Formula & Symmetry & Case & measured & Method & Remark & Average volume per atom [Å³ per atom] \\
\hline
PbZnTe2 & R-3m & - & - & PET-OMat-S (machine-learned potential) & - & 29.3 \\
Co2Li11 & I-43m & - & - & SevenNet-l3i5 (machine-learned potential) & not the ground state & 16.5 \\
Mn3NiN & Pm-3m & - & volume 11.74 Å³/atom (diffraction) & PBEsol & - & 10.4 \\
Ti2Nb3Mo3 & Pmm2 & (010) biaxial strain, ε = +1.2% & - & r2SCAN & - & 16.8 \\
HfZrO4 & P-4m2 & -1% uniaxial deformation along [001] & - & LDA & - & 10.6 \\
KLaTi2O6 & Amm2 & - & - & PET-OMAD-S (machine-learned potential) & - & 12.0 \\
Ti4CrC5 & R-3m & (0001) biaxial strain, ε = -0.5% & - & MACE-MPA-0 (machine-learned potential) & - & 9.7 \\
WZrS2Te2 & Pm & - & - & PBE+D3(BJ) & - & 23.4 \\
Bi2O2S & I4/mmm & - & - & PBEsol & - & 17.4 \\
SnSi7C8 & R3m & (0001) biaxial strain, ε = +1% & - & PET-OMAD-S (machine-learned potential) & - & 11.2 \\
PtPdNi2Si4 & Pm & - & - & PW91 & - & 13.9 \\
zinc-blende SiGe & - & (001) biaxial strain, ε = +1.6% & - & PBEsol & - & 21.7 \\
CaCd & R-3m & - & - & MACE-MPA-0 (machine-learned potential) & - & 32.0 \\
In4SiO8 & C2/m & at p = 4.5 GPa & - & MACE-MPA-0 (machine-learned potential) & - & 12.8 \\
HfSiO4 & R-3m & - & HfSiO4 (I41/amd): volume 10.73 Å³/atom (diffraction) & PET-MAD-S 1.6 (machine-learned potential) & - & 22.9 \\
CaF2 & Fm-3m & - & volume 13.50 Å³/atom (100 K, diffraction) & PBE & - & 13.9 \\